{"formula": "InCo3N", "sg": "Pm-3m", "case": "keeping the Co3PdN lattice", "xc": "BEEF-vdW", "remark": "without LO-TO splitting", "highest optical phonon frequency at Γ [cm⁻¹]": 535}
{"formula": "RuMoTi2", "sg": "Fm-3m", "xc": "WC", "atomic volume [Å3/atom]": 14.8}
{"formula": "InTe", "sg": "Fm-3m", "case": "-1.2% biaxial strain in the (111) plane", "xc": "HSE06", "remark": "doubtful: the k-mesh, or the interpolation on it, may be too coarse", "density of states N(E) averaged over approximately EF ± 0.2 eV [states/eV per atom]": 0.450, "average Fermi velocity [10⁵ m/s]": 9.990}
{"formula": "Sn3Ti2S7Se3", "sg": "P3m1", "case": "uniaxially strained by -0.75% along [11-20]", "xc": "PET-OMAD-S+D3(BJ) (machine-learned potential)", "remark": "doubtful", "elastic strain energy [meV/atom]": 0.389, "axial stress under uniaxial loading (tensile positive) [GPa]": -0.861}
{"formula": "CdBaSr2", "sg": "P4mm", "xc": "r2SCAN+SOC", "density of states N(E) averaged over approximately EF ± 0.2 eV [states/eV per atom]": 1.014, "average Fermi velocity [10⁵ m/s]": 3.031}
{"formula": "Ag3SbO4", "sg": "P-43n", "case": "-1% uniaxial strain along [110]", "xc": "BEEF-vdW", "density of states N(E) averaged over approximately EF ± 0.4 eV [states/eV per atom]": 0.411, "elastic strain energy [meV/atom]": 0.163, "axial stress under uniaxial loading (tensile positive) [GPa]": -0.277}
{"formula": "lithium niobite (NbLiO2)", "case": "(10-10) plane strained biaxially by -1%", "xc": "HSE06", "atomic volume [Å3/atom]": 9.3, "experimental value": "unstrained NbLiO2 (P63/mmc): volume = 9.66 Å³/atom (diffraction)"}
{"formula": "LiNaRb2Se2", "sg": "P-4m2", "case": "keeping the Rb2NaLiS2 lattice", "xc": "HSE06", "calculated band gap [eV]": 3.68}
{"formula": "InZnSr4", "sg": "P4/mmm", "xc": "r2SCAN", "remark": "without LO-TO splitting", "highest optical phonon frequency at Γ [cm⁻¹]": 110}
{"formula": "ZrTaC", "sg": "P21/m", "xc": "SevenNet-0 (machine-learned potential)", "remark": "doubtful: the cell is unstable against strain in DFT", "compression modulus [GPa]": 207}
{"formula": "Zn2Cd3Se2Te3", "sg": "R3m", "xc": "PET-OMat-S (machine-learned potential)", "lowest optical phonon frequency at Γ (imaginary shown as negative) [cm⁻¹]": 23.33}
{"formula": "InAg2Lu", "sg": "I4/mmm", "xc": "LDA+U", "calculated band gap [eV]": 0.00}
{"formula": "Ni2GeO4", "sg": "Fd-3m", "case": "at p = 12 GPa", "xc": "PBEsol+DMFT", "calculated band gap [eV]": 4.31}
{"formula": "PtRhIrTi", "sg": "Pmmm", "case": "uniaxially strained by +1.5% along [100]", "xc": "PBEsol", "calculated band gap [eV]": 0.00}
{"formula": "TiHfC2", "sg": "Pmmn", "xc": "r2SCAN", "atomic volume [Å3/atom]": 11.4}
{"formula": "CdSiF6", "sg": "R-3", "xc": "PET-MAD-S 1.6 (machine-learned potential)", "formation energy [eV per atom]": -3.10}
{"formula": "HgP2", "sg": "C2/m", "xc": "r2SCAN", "formation energy [eV per atom]": 0.40}
{"formula": "VKTe3", "sg": "C2221", "xc": "PBEsol", "lowest optical phonon frequency at Γ (imaginary shown as negative) [cm⁻¹]": 28.03}
{"formula": "AlCd2AgTe4", "sg": "I-42m", "case": "at p = 1.5 GPa", "xc": "LDA", "lowest optical phonon frequency at Γ (imaginary shown as negative) [cm⁻¹]": 30.35}
{"formula": "RhCr2", "sg": "Fd-3m", "xc": "LDA", "remark": "without LO-TO splitting", "highest optical phonon frequency at Γ [cm⁻¹]": 302}
{"formula": "HfPtSe3Te", "sg": "P3m1", "case": "-0.75% biaxial strain in the (0001) plane", "xc": "HSE06+D3(BJ)", "elastic strain energy [meV/atom]": 1.291, "average of the two in-plane principal stresses (tension taken as positive) [GPa]": -1.218}
{"formula": "In2NSb", "sg": "P3m1", "xc": "r2SCAN", "calculated band gap [eV]": 0.00}
{"formula": "Al2In4NSb5", "sg": "Pm", "xc": "HSE06", "formation energy [eV per atom]": -0.04}
{"formula": "ZnBe2Hg2MgS6", "sg": "Cm", "xc": "r2SCAN", "mean bond length at the Zn site for 4-fold coordination [Å]": 2.328, "mean bond length at the Be site for 4-fold coordination [Å]": 2.154}